DFT results

Calculations on intermetallic AgAl (#166) with AM05 yield a DOS within ~0.2 eV of EF of 0.339 states/eV per atom and an average Fermi velocity of 9.072 10⁵ m/s.
With PBEsol, we obtain for Li7BiO6 (R3) a mass per unit volume of 4.271 g/cc, a mean NN distance of 1.929 Å, a lattice constant a of 5.624 Å, a unit cell dimension c of 15.05 Å and an avg. NN distance at the Bi site (6 neighbors) of 2.124 Å.
Calculations on the titanium tantalum silicide Ti₃TaSi₈ (#8) (uniaxial strain ε = +3.6% along [010]) with PBE yield a DOS within ~0.4 eV of EF of 0.341 states/eV per atom.
Calculations on the potassium iron hafnium oxide KFeHf₂O₆ (#47) with PET-OMat-S (machine-learned potential) yield a polycrystalline shear modulus in the Voigt-Reuss-Hill approximation of 55.66 GPa, a Young's modulus (Voigt–Reuss–Hill average) of 147.7 GPa, a Poisson's ratio (Voigt–Reuss–Hill average) of 0.326, a longitudinal wave speed cL in a polycrystal of 5.870 km/s, a S-wave velocity of the polycrystalline material of 2.981 km/s and a Debye temperature from elastic wave velocities of 407.7 K.
With r2SCAN, we obtain for intermetallic WRhCo₂ (#123) a magnetic moment of 0.3 μ_B/atom.
Calculations on In₂AlGaMg₂O₈ (#6) with HSE06@PBE yield a computed smallest direct gap of 3.744 eV.
Calculations on AsPS₃ (#12) with PBE+D3(BJ) yield a computed energy gap of 0.5 eV.
Calculations on the europium bismuth aluminum oxide EuBi₂Al₂O₇ (#155) with PBE+U yield a cell volume per atom of 17 A^3/atom.
Calculations on W₄S₃Se₅ (#8) (Cm ordering, 55% unlike pairs) with PBE yield a computed energy gap of 1.0 eV.
With PBE, we obtain for VMnN (I-4m2) (remark: doubtful) a cell volume per atom of 10 A^3/atom.
Calculations on the gallium aluminum nitride GaAlN₂ (#166) (at 12 GPa) with PBEsol yield a cell volume per atom of 8 A^3/atom.
Calculations on V2InO4 (I41/amd) with PBE+U yield a largest atomic spin magnetic moment of 2.260 Bohr magnetons.
Calculations on the indium gallium aluminum nitride InGa₆AlN₈ (#111) (ε_biax = -1.2% in the (001) plane) with MACE-MPA-0+D3(BJ) (machine-learned potential) yield a ΔE vs. the undeformed cell of 2.251 meV atom⁻¹ and an average in-plane stress (σxx + σyy)/2 (tensile > 0) of -2.578 GPa.
With LDA, we obtain for Sr3GeS (P3m1) (+1% biaxial strain in the (0001) plane) a computed energy gap of 0.2 eV.
With PBE, we obtain for Ag a single-crystal elastic constant C44 of 46.14 GPa, a Poisson's ratio (Voigt–Reuss–Hill average) of 0.365, a longitudinal wave speed cL in a polycrystal of 3.496 km/s, a S-wave velocity of the polycrystalline material of 1.612 km/s and a Debye temperature from elastic wave velocities of 206.5 K. Experimentally, it has a C44 of 45.4 GPa (fcc, single crystal, 298 K, adiabatic), a Poisson's ratio of 0.37 (polycrystal, 295 K), a longitudinal speed of sound of 3.63 km/s (ultrasonic), a transverse speed of sound of 1590 m/s, or 1.59 km/s (from measured elastic properties) and a Debye temperature of 225 K (compiled low-temperature limit).
With PET-OMat-S (machine-learned potential), we obtain for In₂TeS (#166) a minimum optical phonon frequency ω_min at the Γ point (imaginary modes negative) of 15.35 cm⁻¹.
Calculations on cubic AlP with GW (G₀W₀@PBE) yield a computed energy gap of 2.4 eV. Experiment gives it a band gap of 2.43 eV (zinc blende, 298 K).
With CHGNet 0.3.0+D3(BJ) (machine-learned potential), we obtain for Sc2AlN3 (Immm) (+1.5% biaxial strain in the (001) plane) a ΔE vs. the undeformed cell of 4.793 meV atom⁻¹ and an average in-plane stress (σxx + σyy)/2 (tensile > 0) of 5.050 GPa.
Calculations on Ag₆STeI₂ (#5) (uniaxial strain ε = -2.25% along [001]) with PET-OMAD-S (machine-learned potential) yield a cell volume per atom of 25 A^3/atom.
With PET-OMat-S (machine-learned potential), we obtain for Ge₃Sn₃N₈ (#5) an enthalpy of formation of 0.1 eV/atom.
With PET-OMAD-S (machine-learned potential), we obtain for the tungsten sulfide WS₃ (#221) (ε_biax = +1.2% in the (111) plane) a minimum optical phonon frequency ω_min at the Γ point (imaginary modes negative) of 32.18 cm⁻¹.
With PBE, we obtain for Ti₃P₂S₃ (#189) (ε_biax = -1% in the (0001) plane) a lattice constant a of 6.725 Å, a unit cell dimension c of 3.412 Å, a mass per unit volume of 3.749 g/cc, a mean NN distance of 2.428 Å, a minimum distance from P to its nearest neighbors of 2.674 Å and a maximum distance from P to its first-shell neighbors of 2.674 Å.
With HSE06@PBE, we obtain for the sodium chloride NaCl a computed energy gap of 6.5 eV. In the lab, NaCl (Fm-3m) shows a band gap of 8.8 eV (single crystal, approximate, from Wannier-Mott exciton series limit).
With PBEsol, we obtain for orthorhombic NbPO₅ (#62) (uniaxial strain ε = -1% along [100]) a lattice constant a of 11.22 Å, a lattice parameter b of 5.385 Å, a unit cell dimension c of 6.758 Å, a mass per unit volume of 3.315 g/cc, a mean NN distance of 1.634 Å and a minimum distance from P to its nearest neighbors of 1.526 Å. Experimentally, NbPO5 (Pnma) has a = 11.304, b = 5.316, c = 6.64 Å (diffraction, on the paper's own axes).